InGa3Al2N6 [C2], (100)-oriented surface, 9.6 Å thin film | HISS+SOC (remark: doubtful: it includes the strain energy of another functional's geometry) | γ_surf 2.2 J/m²
scheelite-type ZrSiO4 | WC | calculated maximum gap around the Fermi energy 4.214 eV | calculated energy separation between the highest filled and lowest empty states 4.214 eV; vs observed: ZrSiO4 (body-centred tetragonal, I41/amd): band gap = 6.5 eV (approximate experimental value)
La2GeI2 [R-3m], 2D sheet, 2-layer-thick film | rVV10 | CBM depth below vacuum 4.6 eV
Fe7Al4Ge6 [Im-3m], Mn_Fe center (6-fold site), 1 in every 14 substituted | r2SCAN (remark: doubtful) | density of states within about 0.4 eV of the Fermi energy 0.474 states/eV per atom | spin polarization near E_F -35.19 % | M_tot per cell 19.06 μB | largest on-site spin moment 2.478 μB
EuSnF7 [P21] | r2SCAN | volume 16 Å^3/atom; vs observed: volume = 15.08 Å³/atom (293 K, diffraction)
LaLu3W6O24 [P1] | r2SCAN | volumetric mass density 7.736 g/cc | mean nearest-neighbor separation 1.863 Å | unit-cell edge length a 6.824 Å | unit cell dimension b 6.829 Å | c-axis length 11.32 Å | mean bond length at the La site for 8-fold coordination 2.470 Å
Sc5SbTe4 [I4/m], Br_Te center, 1 in every 12 substituted | BEEF-vdW | density of states within about 0.4 eV of the Fermi energy 0.801 states/eV per atom
Ru12AlGa2 [I4/m] | HSE06 (remark: doubtful: it includes the strain energy of another functional's geometry) | ΔE_f 0.0 eV atom⁻¹
MgRhSi2 [Cmcm], (010)-oriented surface, 13.4 Å thin film | r2SCAN+D3(BJ)-ATM | calculated VBM–CBM gap 0.0 eV
CaMgAg5 [I-4m2] | PBEsol | wavenumber of the lowest-lying optical phonon at the Brillouin zone centre (negative if imaginary) 62.96 cm-1
Li2AcBS4 [I-42m], (100)-oriented surface, 6.3 Å thin film | MS0 | IP 6.2 eV
4H-BaCrO3 [P63/mmc] | PBEsol+DMFT (remark: not the ground state) | long-time d-shell moment in the paramagnet (maximum over sites) 1.675 μB | instantaneous d-shell moment (maximum over sites) 2.282 μB
Pd3Au3Cu2 [Immm] | HSE12 | density of states within about 0.2 eV of the Fermi energy 0.159 states/eV per atom
Cd2ZnSe3 [P3m1], (11-20)-oriented surface, 10.5 Å thin film | HSE06 | IP 6.2 eV
A15 V3Pd [Pm-3n], Zn_V center, x_Zn = 8.33% | PBEsol | density of states within about 0.4 eV of the Fermi energy 1.096 states/eV per atom
BaMg4In8 [C2/m], neutral N_i center, 26-atom host supercell | r2SCAN | density of states within about 0.4 eV of the Fermi energy 0.358 states/eV per atom
Cd3ZnSTe3 [R3m], (11-20)-oriented surface, 6.6 Å thin film | r2SCAN | CBM depth below vacuum 3.7 eV
Mg5Pd [P4/mmm] | PBEsol | ΔE_f -0.2 eV atom⁻¹
Mg3Y3CuZnAl [P-6], neutral V_Y center, 27-atom cell, chemical potentials of the pure elements | LDA (remark: doubtful: it includes the strain energy of another functional's geometry) | formation energy E_f 2.8 eV
MgTa2O6 [P42/mnm], Ge substituting for Ta, 1 in 8 | PET-OMat-S (machine-learned potential) | substitutional energy 6.3 eV
Ta2MoCrN4 [P-6m2], (11-20)-oriented surface, 4.2 Å thin film | r2SCAN+rVV10 | work function 3.8 eV
HfSnS2Te2 [Cm] | r2SCAN | density of states within about 0.4 eV of the Fermi energy 0.273 states/eV per atom
tetragonal SrTiO3 [I4/mcm] | HSEsol | calculated maximum gap around the Fermi energy 3.286 eV | calculated energy separation between the highest filled and lowest empty states 3.286 eV; vs observed: band gap = 3.22 eV (perovskite, single crystal, 8 K, photoluminescence)
CoCuAl2 [Fm-3m], (110) surface, 8.2 Å film | LDA (remark: doubtful: it includes the strain energy of another functional's geometry) | γ_surf 1.7 J/m²
BeZn3SeS3 [R3m] | HSE06 | volume 19 Å^3/atom
VPt6Pd [P4/mmm], neutral Pt vacancy (next to 8 Pt and 4 V), 32-atom cell | r2SCAN | density of states within about 0.4 eV of the Fermi energy 0.948 states/eV per atom
PbGaBO4 [Pnma], neutral V_B center, 28-atom host supercell | PBEsol | calculated maximum gap around the Fermi energy 2.718 eV | calculated energy separation between the highest filled and lowest empty states 0.000 eV
AsP [P2/m], 2D sheet, 1 layer thick | r2SCAN+D3(BJ) | calculated VBM–CBM gap 2.1 eV; vs observed: bulk P0.5As0.5 (alloy, Cmce): band gap = 0.26 eV (absorption edge from polarised infrared reflection)
Sc2Mn3Cd4 [Fmmm] | r2SCAN | volumetric mass density 6.681 g/cc | mean nearest-neighbor separation 2.808 Å | unit-cell edge length a 5.258 Å | unit cell dimension b 9.491 Å | c-axis length 14.03 Å | mean bond length at the Cd site for 13-fold coordination 3.124 Å
BaAuAgGe2 [I-4m2], (100) surface, 9.1 Å film | HSE06 | density of states within about 0.2 eV of the Fermi energy 0.360 states/eV per atom
CuAlF6 [R-3], neutral V_Al center, 32-atom host supercell | MS-PBEl | M_tot per cell 5 μB | largest on-site spin moment 1.210 μB
Mg8PdAu2 [Immm], Zn_Mg center (next to 2 Au, 8 Mg and 2 Pd), 1 in every 32 substituted | r2SCAN | density of states within about 0.4 eV of the Fermi energy 0.315 states/eV per atom